Compound & Space group & System & Functional & Remark & Result & lab value \\
\hline
SnCaRb$_2$Cl$_5$Br & Amm2, no. 38 & - & DFT-PBE & doubtful: it includes the strain energy of another functional's geometry & formation energy -1.8 eV/atom & - \\
(11$\bar{2}$0) ZnHgMgS$_3$ surface & P3m1, no. 156 & 4.0 Å film & DFT-PBEsol & - & mean distance to the nearest neighbour 2.285 Å; distance between the film's outermost nuclei 2.504 Å; shortest distance between two atoms 2.178 Å & - \\
B20 CoSi & P213 & - & DFT-r2SCAN & - & lattice constant a 4.383 Å & a = 4.444 Å (B20) \\
TaScO$_4$ & Cmc2$_1$, no. 36 & - & DFT (LDA) & doubtful: it includes the strain energy of another functional's geometry & formation energy -3.4 eV/atom & - \\
Ti$_2$ZnCdO$_6$ & R3, no. 146 & Ga$_{\mathrm{Zn}}$, 1 in 4 & DFT-PBEsol & - & lattice constant a 5.164 Å; lattice constant c 14.22 Å; mean distance from the doped site to its 6 nearest neighbours 2.055 Å; change in volume per atom -0.289 % & - \\
Ti$_2$SrBaO$_6$ & R3m, no. 160 & - & DFT-r2SCAN & - & highest zone-centre vibration of the computed cell 805.0 cm⁻¹ & - \\
(001) Mo$_2$W surface & Fmmm, no. 69 & 13.5 Å film & DFT-PBE & - & mean distance to the nearest neighbour 2.694 Å; distance between the film's outermost nuclei 11.05 Å; shortest distance between two atoms 2.669 Å & - \\
Ni$_2$HfSi$_2$ & I4/mmm, no. 139 & - & PET-OMat-S (machine-learned potential) & - & formation energy -0.8 eV/atom & - \\
(11$\bar{2}$0) ZnMgO$_2$ surface & R$\bar{3}$m, no. 166 & 6.0 Å film & DFT-PBEsol & - & calculated smallest direct gap 0.895 eV & ZnMgO2 (alloy, P63mc): band gap = 4.5 eV (film) \\
(010) Hg$_3$Cd$_2$Se$_2$Te$_3$ surface & Cm, no. 8 & 6.9 Å film & HSEsol & - & electron affinity 4.1 eV & - \\
(001) MnP-type NiSi surface & - & 11.0 Å film & DFT-PBEsol & - & surface energy 2.1 J/m2 & - \\
B3 MgO & - & neutral Vac$_{\mathrm{O}}$, 32-atom cell & DFT-HSE06 & - & calculated widest gap near the Fermi level 3.153 eV; calculated gap between filled and empty levels 3.153 eV & undoped MgO (Fm-3m): band gap = 7.6 eV \\
(111) CdH$_2$ surface & Fm$\bar{3}$m, no. 225 & 17.5 Å film & r²SCAN+D3(BJ)-ATM & doubtful: the cells may differ in a second way, such as a distortion that only some of them made, so their differences needn't come from the stated change & work function 4.0 eV & - \\
HfSn3O8 & C222 & N substituting for O (site 3 of 3), 12.5% N & BLYP & - & net spin moment of the cell 1 μB; largest spin moment on one atom 0.905 μB & - \\
ZnMg & - & thin (100)-oriented layer, about 8 Å thick ({11-20} on the underlying hexagonal axes) & AM05 & - & work function 2.9 eV & - \\
PdNiGe & P4/nmm & (100) surface, 5.5 Å film & MACE-MPA-0 (machine-learned potential) & - & surface energy 1.4 J/m2 & - \\
Ge₃SSeTe & Cm, No. 8 & (010) facet, thickness t = 6.0 Å & LAK & doubtful: it includes the strain energy of another functional's geometry & surface energy 0.3 J/m2 & - \\
Ga$_2$InAl$_5$Se$_8$ & - & 2D form & DFT-HSE06 & doubtful: it includes the strain energy of another functional's geometry & energy of mixing from In3GaSe4 and Al3GaSe4 as such sheets -5.404 meV/atom & - \\
(001) CuAu$_4$ surface & C2/m, no. 12 & 5.8 Å film & DFT-PBE & - & density of states within about 0.2 eV of the Fermi level 0.299 states/eV per atom & - \\
MgGeO3 & C2/m & - & DFT-PBEsol & - & shortest distance between two atoms 1.719 Å & - \\
TaV4Cr & F-43m & neutral H interstitial, 24-atom cell, from the pure elements & DFT-PBE & - & formation energy -0.4 eV & - \\
PbHfS3 & Pnma & (010) surface, 3.8 Å film & DFT-PBE & - & mean distance to the nearest neighbour 2.450 Å; distance between the film's outermost nuclei 2.947 Å; shortest distance between two atoms 2.364 Å & - \\
cubic Laves phase Ir$_2$Y & - & neutral Ir$_{\mathrm{Y}}$, 24-atom cell, Ir-rich & DFT (LDA) & doubtful: it includes the strain energy of another functional's geometry & formation energy 1.9 eV & - \\
Ti$_3$HfO$_8$ & Immm, no. 71 & - & RPBE & - & volume 11 Å³/atom & - \\